How well do first-principles methods describe pinchite (Hg5O4Cl2)?

Density: calculated: r2SCAN meta-GGA 8.93 g/cm³; r2SCAN+rVV10 9.14 g/cm³ | lab: 9.5 g/cm³ (pinchite, natural mineral specimen, specific gravity); 9.26 g/cm³ (pinchite, X-ray density)
Volume: calculated: r2SCAN meta-GGA 19.23 Å³/atom; r2SCAN+rVV10 18.8 Å³/atom | lab: 18.49 Å³/atom (diffraction)